Q: What does PBE give for Al2B3N4P in Imm2, orthorhombic (shear strain of +3.38% between the [001] and [100] directions) (remark: without LO-TO splitting)?
A: The top optical phonon is 1000 cm⁻¹.

Task: estimate the SevenNet-0 (machine-learned potential) result for Mo2RuIrO8 (molybdenum ruthenium iridium oxide) in Cmmm, orthorhombic (remark: doubtful: it relaxed to a cell whose proportions differ from the given one's by over 8%; without LO-TO splitting).
Answer: top optical phonon 646 cm⁻¹

Task: estimate the PBE result for B2 ScAl in Pm-3m, cubic (under biaxial strain of -1.2% in the (001) plane) (remark: doubtful: differences from other cells or methods may come from unequal k-meshes, smearings or other settings; without LO-TO splitting).
Answer: top optical phonon 282 cm⁻¹

Task: estimate the PBEsol result for CaSrTi2O6 in Amm2 (remark: without LO-TO splitting).
Answer: top optical phonon 778 cm⁻¹

Task: estimate the PET-OMAD-S (machine-learned potential) result for ordered Cd0.5Zn0.5O in P-4m2, tetragonal (shear strain of +4.5% between the [110] and [001] directions) (remark: without LO-TO splitting).
Answer: top optical phonon 485 cm⁻¹

Q: What does rigid-ion Morse (force field) give for ScAlO3 (scandium aluminate) in R3c, rhombohedral (at 4 GPa) (remark: without LO-TO splitting)?
A: The top optical phonon is 846 cm⁻¹.

Task: estimate the PET-OMat-S (machine-learned potential) result for Mg3CdZn2S6 (magnesium cadmium zinc sulfide) in P3m1, trigonal (remark: without LO-TO splitting).
Answer: top optical phonon 386 cm⁻¹

Task: estimate the PBEsol result for Cd3HgZnSe5 (cadmium mercury zinc selenide) in Cm, monoclinic (remark: without LO-TO splitting).
Answer: top optical phonon 209 cm⁻¹

Task: estimate the PBE result for Zr3Au in Pm-3n (on the lattice of Ta3Au) (remark: without LO-TO splitting).
Answer: top optical phonon 280 cm⁻¹

Q: What does PBEsol give for MgHgS2 in R3m (remark: without LO-TO splitting)?
A: The top optical phonon is 328 cm⁻¹.

Q: What does PET-MAD-S 1.6 (machine-learned potential) give for half-Heusler MgCuSb in F-43m (remark: without LO-TO splitting)?
A: The top optical phonon is 212 cm⁻¹.

Q: What does MACE-MPA-0 (machine-learned potential) give for rock-salt titanium monoboride (remark: without LO-TO splitting)?
A: The top optical phonon is 479 cm⁻¹.

Experiment gives unstrained AlAs (zinc blende, F-43m) a highest zone-centre phonon of 363 cm⁻¹ (Raman).
Q: What does GFN1-xTB (tight binding) give for WZ aluminum arsenide (at the lattice parameters of GaAs) (remark: without LO-TO splitting)?
A: The top optical phonon is 294 cm⁻¹.

Q: What does LDA give for Al2CS in R3m, rhombohedral (+2% strain applied along the [11-20] axis) (remark: without LO-TO splitting)?
A: The top optical phonon is 748 cm⁻¹.

Task: estimate the PBEsol result for ε-TiH2 in I4/mmm (+0.8% biaxial strain in the (001) plane) (remark: without LO-TO splitting).
Answer: top optical phonon 1376 cm⁻¹

Q: What does PBE give for RbCa4AsO3 in P-6m2, hexagonal (remark: without LO-TO splitting)?
A: The top optical phonon is 480 cm⁻¹.